According to r²SCAN, the strontium aluminum carbide SrAl2C2 [P-3m1] (ε_biax = -0.5% in the (0001) plane) has a lowest q = 0 optical phonon frequency ν_opt (minus sign if imaginary) of 144.7 cm-1, a lattice thermal conductivity at room temperature, averaged over x, y and z of 22.15 W m-1 K-1, a phonon thermal conductivity κ_ph in the plane normal to c at room temperature of 25.76 W m-1 K-1, a c-axis lattice thermal conductivity at room temperature of 14.93 W m-1 K-1 and a directionally averaged lattice thermal conductivity at room temperature without isotope scattering of 22.35 W m-1 K-1. Measurements on HfO2 (monoclinic, P21/c) find a refractive index of 1.88 (film, at 630 nm, sputtered 120 min, 410 nm thick, spectrophotometry). Measurements on unstrained HfO2 (phase not stated) find an electronic permittivity of 4 (refractive index squared). At the r²SCAN level, monoclinic hafnium dioxide [P21/c] ([100]–[010] shear strain: +3%) shows a lowest q = 0 optical phonon frequency ν_opt (minus sign if imaginary) of 109.0 cm-1, a ⟨ε_∞⟩ of 4.542 and a directionally averaged long-wavelength refractive index of 2.131. Experiment gives unstrained AlSb (F-43m) a thermal conductivity of 0.6 W/(cm K), or 60 W/(m K) (298 K, lattice part). Experiment gives unstrained AlSb (zincblende, F-43m) a thermal conductivity of 57 W/(m K) (298 K) and a thermal conductivity of 0.56 W/(cm K), or 56 W/(m K) (polycrystal, 300 K, large grain). According to r²SCAN, AlSb [F-43m] (-2% uniaxial strain along [111]) has a lowest q = 0 optical phonon frequency ν_opt (minus sign if imaginary) of 317.9 cm-1, a lattice thermal conductivity at room temperature, averaged over x, y and z of 58.67 W m-1 K-1, a phonon thermal conductivity κ_ph in the plane normal to c at room temperature of 59.15 W m-1 K-1, a c-axis lattice thermal conductivity at room temperature of 57.71 W m-1 K-1 and a directionally averaged lattice thermal conductivity at room temperature without isotope scattering of 61.35 W m-1 K-1. At the HSE12s level, the Ba-Ca-Mg compound BaCaMg [Imma] shows a calculated bandgap energy of 0.00 eV. At the r²SCAN level, La3YIn2Se3S3 [Cm] shows a lowest q = 0 optical phonon frequency ν_opt (minus sign if imaginary) of 27.59 cm-1. At the GGA-PBEsol level, the lead tin zinc telluride PbSnZn2Te4 [I-4] (remark: doubtful) shows a total (electronic + ionic) dielectric constant of 17.2. According to HSE06+D3(BJ), SnPt2S4Se2 [P3m1] (-3% [1-100] uniaxial strain) (remark: without LO-TO splitting) has a highest Γ-point phonon frequency of 364 cm-1. According to PET-OMAD-S (machine-learned potential), Ag2TeS [Cmc21] has a B_0 of 57 GPa. According to GGA-PBEsol, NbP2 [C2/m] (+0.5% biaxial strain in the (001) plane) has a lowest q = 0 optical phonon frequency ν_opt (minus sign if imaginary) of 162.8 cm-1. According to r²SCAN, CdSnSiO5 [C2/c] (at 8 GPa) (remark: without LO-TO splitting) has a highest Γ-point phonon frequency of 995 cm-1. At the r2SCAN+D3(BJ) level, the sodium silver fluoride NaAgF2 [P21/m] (+1% [100] uniaxial strain) shows an elastic strain energy of 0.285 meV/atom and a uniaxial normal stress (compression negative) of 0.691 GPa. At the r²SCAN level, the Hf-Ni compound HfNi4 [I4/m] (in the TaNi4 lattice) shows a mean NN distance of 2.431 angstrom and an average nearest-neighbor distance at the 12-coordinate Hf site of 2.581 angstrom. At the MS-B86bl level, dicobalt carbide [Pnnm] shows a density of states N(E) averaged over approximately E_F ± 0.2 eV of 0.901 states/eV per atom. According to EAM (force field), the Pd-Au compound Pd3Au [I4/mmm] (-2.25% (100) biaxial strain, out-of-plane dimension fixed) (remark: without LO-TO splitting) has a highest Γ-point phonon frequency of 213 cm-1. Experimentally, unstrained CuAlS2 (I-42d) has a volume of 18.38 Å³/atom (diffraction). According to HSE, chalcopyrite CuAlS2 [I-42d] (-1.5% biaxial strain in the (110) plane) has an atomic volume of 18.3 Å³/atom. According to HISS, LaAg2GeSi [I4mm] (+2.4% (001) biaxial strain, out-of-plane dimension fixed) has a density of states N(E) averaged over approximately E_F ± 0.2 eV of 0.211 states/eV per atom, an elastic strain energy of 14.64 meV/atom and an avg. in-plane stress (+ = tension) of 4.481 GPa. At the HSE level, the Hf-Zn-Cd-Ga compound Hf3ZnCd2Ga6 [C2/m] shows a formation energy of -0.33 eV per atom. At the HSE level, Mg3Rh2PdIn3 [P-62m] shows a formation energy of -0.55 eV per atom. At the GGA-PBEsol level, the hafnium niobium carbide HfNb3C4 [Cmmm] shows a B_0 of 303 GPa. At the GGA-PBEsol level, ordered Bi2S2.5Te0.5 [C2/m] shows an atomic volume of 30.0 Å³/atom. At the r2SCAN+rVV10 level, the molybdenum vanadium sulfide MoV2S6 [R-3] (+1.6% [11-20] uniaxial strain) shows a density of states N(E) averaged over approximately E_F ± 0.2 eV of 0.600 states/eV per atom, an elastic strain energy of 2.304 meV/atom and a uniaxial normal stress (compression negative) of 2.530 GPa. According to HSE, Hg2ZnSeTe2 [I-4m2] has a calculated bandgap energy of 0.45 eV. According to HISS, the magnesium cadmium tin telluride Mg2CdSn2Te5 [R3m] has an electron effective mass of 0.55 mₑ. According to GGA-PBEsol, Sc3SiTeSe [Imm2] (remark: doubtful: it relaxed to a cell whose proportions differ from the given one's by over 8%) has an atomic volume of 21.3 Å³/atom. At the r2SCAN+SOC level, V3PtN [Pmmm] shows an atomic volume of 11.9 Å³/atom. At the r²SCAN level, LiAgSO4 [I-4] shows a cell parameter a of 5.098 angstrom, a lattice constant c of 7.490 angstrom, a ρ of 3.597 g cm⁻³ and a mean NN distance of 1.679 angstrom. According to r2SCAN+D3(BJ), PtSe2O8 [C2/m] (remark: doubtful: two programs disagree under rVV10) has a m_h* (harmonic average over directions) of 4.187 mₑ. At the HSE level, the vanadium rhodium germanide VRhGe [F-43m] shows an electron effective mass of 0.42 mₑ. Experiment gives PbHfO3 (Pbam) a volume of 14.10 Å³/atom (100 K, diffraction). At the optB88-vdW level, lead hafnium oxide [R3m] shows an atomic volume of 14.5 Å³/atom. According to GGA-PBEsol, the molybdenum palladium selenide MoPdSe4 [P21/c] has a ρ of 7.557 g cm⁻³, a mean NN distance of 2.490 angstrom, a cell parameter a of 6.056 angstrom, a b-axis lattice constant of 6.123 angstrom, a lattice constant c of 6.142 angstrom and a conventional unit cell angle β of 90.09 deg. At the MS-PBEl level, ScAlB2N4 [Pm] shows a m_h* (harmonic average over directions) of 1.328 mₑ. At the DFT-LDA level, the Nb-Co-Zn compound NbCo2Zn [Fm-3m] (ε_biax = -1.2% in the (001) plane) shows a density of states N(E) averaged over approximately E_F ± 0.2 eV of 0.885 states/eV per atom, an avg. Fermi velocity v_F of 2.283 10⁵ m/s and a maximum local spin moment of 0.000 μB.